Calculated properties

crystal	space group	system	functional	remark	result	observed
Ni2CoCl6	P-31m	-	r2SCAN+U	-	net magnetization 0.00 μB per atom	-
Mn3O2(PO4)2	P-1	-	r2SCAN+U	-	theoretical bandgap energy 1.06 eV	-
BaSb	C2/m	-	the RPA on formation and cohesion (on PBEsol's orbitals)	-	ACFDT-RPA formation energy -1.11 eV atom⁻¹; RPA cohesive energy 3.34 eV atom⁻¹	-
AgCu2CrCl6	R-3	-	DFT-PBE	-	ρ 3.81 g/cm³; E_compound − E_competing phases 39 meV/atom; cohesive energy 2.94 eV atom⁻¹	-
LiMnGe2O6	C2/c	-	DFT-r2SCAN	-	net magnetization 0.00 μB per atom	-
ordered Rb1.5Li0.5BeF4	P-3m1	gap: HSE06	the Bethe-Salpeter equation (on r2SCAN's bands)	-	lowest singlet exciton binding energy from the Bethe–Salpeter equation 1.966 eV; energy offset ΔE of the lowest optically bright exciton from the lowest singlet state 0.000 meV; total oscillator strength of the lowest bright exciton 1.34 per nm³; lowest bright exciton oscillator strength for optimally polarised light 2.0 per nm³; ΔE_ST 228.7 meV	-
Sr2NI	R-3m	-	DFT-r2SCAN	-	E_f -1.30 eV atom⁻¹	-
La3Pd2Au2Zn4	Immm	-	DFT-r2SCAN	-	ρ 9.19 g/cm³; E_compound − E_competing phases -5 meV/atom; cohesive energy 3.69 eV atom⁻¹; D(E_F) 0.58 per eV per atom	-
Pr3MgBi5	P63/mcm	compare: mixture	RPBE	4f levels left out	V_0 (RPBE) 31.44 A^3/atom; ΔE_f (RPBE) -0.622 eV atom⁻¹	-
NpOCl4	I4/m	-	r2SCAN+rVV10	-	E_f -1.94 eV atom⁻¹	-
K3Fe2Cl9	Cm	-	r2SCAN+U	-	maximum magnetic moment on an individual atom 3.99 Bohr magnetons; saturation magnetization 0.00 T; energy gain of the FM state over the most stable alternative spin configuration -88 meV per magnetic atom	-
Zr4CdGa2	Cmmm	-	DFT-r2SCAN	-	ρ 7.36 g/cm³; E_compound − E_competing phases 51 meV/atom; cohesive energy 4.64 eV atom⁻¹; D(E_F) 0.53 per eV per atom	-
ZrSiO4	I4_1/amd	-	DFT-r2SCAN	-	E_f -3.43 eV atom⁻¹	formation enthalpy = -3.516 eV/atom (powder, 298 K, oxide melt solution calorimetry)
Be4As2Te	I-4m2	-	r2SCAN+rVV10	-	ρ 4.44 g/cm³; E_compound − E_competing phases 27 meV/atom; cohesive energy 3.68 eV atom⁻¹	-
Bi2InS4Cl	C2/m	-	r2SCAN+rVV10	-	E_f -0.72 eV atom⁻¹	-
Fe3GaN	R-3m	-	DFT-r2SCAN	-	net magnetization 0.00 μB per atom	-
Cs2PtI5	P4/mmm	-	r2SCAN+rVV10	-	mean atomic volume 44.3 A^3/atom	-
Ca3CuO2F4	P4/mmm	-	DFT-r2SCAN	-	maximum magnetic moment on an individual atom 0.48 Bohr magnetons; saturation magnetization 0.00 T; energy gain of the FM state over the most stable alternative spin configuration -42 meV per magnetic atom	-
sulvanite-type Cu3NbTe4	P-43m	-	r2SCANh	-	theoretical direct band gap 2.09 eV; ρ 6.18 g/cm³	-
SmAu4In2	I4/mmm	-	DFT-r2SCAN	-	ρ 13.50 g/cm³; D(E_F) 0.28 per eV per atom	-
Na2Mn3F12	R-3	-	r2SCAN+U	-	mean atomic volume 12.5 A^3/atom	-
Rb2NiMnCl6	P4/mmm	-	r2SCAN+U+rVV10	-	ρ 3.46 g/cm³; E_compound − E_competing phases 18 meV/atom	-
LaZrGe3	P6_3/mmc	-	DFT-r2SCAN	-	net magnetization 0.00 μB per atom	-
Li2Co3SbO8	R-3m	-	r2SCAN+U	-	ρ 5.38 g/cm³; E_compound − E_competing phases 9 meV/atom	-